Calculated properties

When Zn7S4Se3 (R3m) (+2.4% biaxial strain in the (0001) plane) is calculated with MACE-MPA-0 (machine-learned potential), the atomic volume is 22.4 Å³/atom.

When orthorhombic K$_{4}$AgInH$_{8}$ (Cmmm) is calculated with PET-OMAD-S (machine-learned potential), the atomic volume is 19.0 Å³/atom.

When orthorhombic AlGaB$_{2}$N$_{4}$ (Amm2) (-1% [001] uniaxial strain) is calculated with MACE-MPA-0 (machine-learned potential), the atomic volume is 8.3 Å³/atom.

When monoclinic Sn$_{2}$GeC (Pm) is calculated with LDA, the atomic volume is 20.3 Å³/atom.

As measured, unstrained InN (P63mc) has a volume of 15.39 Å³/atom (diffraction). When wurtzite InN (ε$_{biax}$ = +1% in the (11$\bar{2}$0) plane) is calculated with GFN1-xTB (tight binding), the atomic volume is 17.6 Å³/atom.

In experiments on KNi2In9 (P6/mmm), the volume is 23.64 Å³/atom (293 K, diffraction). When hexagonal KNi$_{2}$In$_{9}$ (P6/mmm) is calculated with PBEsol, the atomic volume is 23.5 Å³/atom.

We ran PBE on BaSrTi2O6 (Amm2) and found that its atomic volume is 12.8 Å³/atom.

When orthorhombic CoAg (Cmmm) is calculated with MACE-MPA-0 (machine-learned potential), the atomic volume is 14.8 Å³/atom.